Computed values

- Si2GeO6 in C2: WC (remark: doubtful: it includes the strain energy of another functional's geometry) formation energy per atom -2.4 eV/atom
- BiSnInAg9 in P3m1, (0001) biaxial strain, ε = +1%: DFT (PBE) volume 20 Å³/atom
- InScO3 in R3c, (10-10) biaxial strain, ε = -1%: DFT (PBEsol) lowest ω_opt(Γ) (< 0 if imaginary) 141.1 cm-1
- Mo2W3N5 in P-6m2: DFT (PBEsol) volume 10 Å³/atom
- MgPbO2 in P4/nmm, -1.6% uniaxial strain along [001]: DFT (PBEsol) strain energy 0.625 meV per atom, σ_uniaxial (tensile > 0) -0.401 GPa
- ZnNi3 in Pm-3m, fixed Ni3Si cell: DFT (PBEsol) single-crystal elastic constant C12 224.8 GPa, single-crystal elastic constant C44 144.5 GPa, maximum atom-resolved spin moment 0.432 μ_B, isotropic Poisson ratio (VRH) 0.345, longitudinal wave speed c_L in a polycrystal 6.173 km/s, transverse acoustic velocity v_T in polycrystalline form 3.006 km/s
- SnPbO2Se in P4/mmm: DFT (PBE) density 7.655 g cm⁻³, average nearest-neighbor distance 2.388 angstrom, a-axis length 4.183 angstrom, c 5.415 angstrom, ⟨d_NN⟩ (Sn site, 4-fold coordination) 2.092 angstrom
- MnS in Fm-3m: HSEsol (remark: not the ground state) maximum atom-resolved spin moment 4.481 μ_B; vs observed: ordered moment = 5 μB (α, for Mn, 4.2 K)
- Ti2Mo2Si3Ge in Pm, (001) biaxial strain, ε = +1%: DFT (PBEsol) a-axis length 5.159 angstrom, b 2.981 angstrom, c 7.783 angstrom, density 6.167 g cm⁻³, average nearest-neighbor distance 2.558 angstrom, shortest Ge–neighbor distance in the first coordination shell 2.593 angstrom
- AgFe6P4 in P-6m2: DFT (PBE) net magnetic moment μ 0.0 μB per atom
- GaN, +1% uniaxial deformation along [0001]: Stillinger-Weber (force field) volume 12 Å³/atom; vs observed: unstrained GaN (P63mc): volume = 11.52 Å³/atom (diffraction)
- ReCrS6 in P4/m: PET-OMAD-S (machine-learned potential) volume 19 Å³/atom
- matlockite (PbFCl), -4.5% uniaxial deformation along [001]: HSE06@PBE computed smallest direct gap 4.532 eV; vs observed: unstrained PbFCl (P4/nmm): optical gap = 4.59 eV (single crystal, transmission edge)
- VTiHf2S8 in Pm: DFT (PBE) net magnetic moment μ 0.1 μB per atom
- PbZnAg4Li2 in R-3m, (0001) biaxial strain, ε = -1.2%: PET-OMat-S (machine-learned potential) volume 18 Å³/atom
- AuS2 in Fmmm: LAK electronic density of states near the Fermi level (within about 0.2 eV) 0.952 states/eV per atom, mean Fermi speed 3.180 10⁵ m/s
- Ru3LaSiSb in P-6m2, +1.6% uniaxial deformation along [1-100]: SCAN electronic density of states near the Fermi level (within about 0.2 eV) 0.745 states/eV per atom
- VZr3O8 in Pm-3m: DFT (PBEsol) a-axis length 4.985 angstrom, density 6.065 g cm⁻³, average nearest-neighbor distance 2.126 angstrom, shortest V–neighbor distance in the first coordination shell 2.110 angstrom, distance from vanadium to the furthest atom in its first coordination sphere 2.110 angstrom
- Ti2ZnNiO6 in R3, -1% uniaxial deformation along [1-100]: DFT (PBEsol) net magnetic moment μ 0.2 μB per atom
- HfTi2BaO6 in P4/mmm: PET-OMat-S (machine-learned potential) (remark: without LO-TO splitting) maximum zone-center phonon frequency (no LO-TO splitting) 820 cm-1
- SiC in R-3m: DFT (PBE) computed E_gap 0.4 eV; vs observed: SiC (α, P63mc): band gap = 3.0 eV (300 K, indirect)
- LaYNb2O8 in C2, +1.12% shear strain between [001] and [010]: DFT (PBE) strain energy 0.158 meV per atom, τ_shear 0.331 GPa
- Sb2SeTe2, free-standing 2D crystal, -0.5% in-plane biaxial strain: SevenNet-l3i5 (machine-learned potential) strain energy 0.266 meV per atom, average in-plane stress (tensile positive) -0.281 N/m
- rhombohedral FeBiO3: TPSS (remark: doubtful) electron effective mass m* 5.55 m_0
- SrZnRuO4 in I4mm: optB86b-vdW electronic density of states near the Fermi level (within about 0.2 eV) 0.471 states/eV per atom
- ZnMgSiGeO6 in R3, under biaxial strain of +3% in the (0001) plane, other dimensions fixed: DFT (PBE) average nearest-neighbor distance 1.897 angstrom, shortest Ge–neighbor distance in the first coordination shell 1.916 angstrom, distance from germanium to the furthest atom in its first coordination sphere 2.004 angstrom
- Mo3WS8 in Pmm2: PBE+D3(BJ) hole effective mass (harmonic mean over directions) 0.701 m_0, modulus of rigidity (Hill average) 46.73 GPa, Young's modulus (Voigt–Reuss–Hill average) 112.6 GPa, isotropic Poisson ratio (VRH) 0.204
- Ti3HfSi4 in Pmmm, (010) biaxial strain, ε = +1%: DFT (PBEsol) electronic density of states near the Fermi level (within about 0.2 eV) 0.543 states/eV per atom, mean in-plane stress (negative in compression) 1.891 GPa
- FePd in C2/m: PET-OMat-S (machine-learned potential) formation energy per atom 0.0 eV/atom
- MoTi in C2/m: LAK electronic density of states near the Fermi level (within about 0.2 eV) 1.006 states/eV per atom, mean Fermi speed 3.590 10⁵ m/s
- AlInAsSb in P3m1, -1% uniaxial deformation along [11-20]: r2SCAN meta-GGA computed E_gap 0.0 eV
- TaZrCSi in R3m: rev-vdW-DF2 electronic density of states near the Fermi level (within about 0.2 eV) 0.644 states/eV per atom, mean Fermi speed 4.040 10⁵ m/s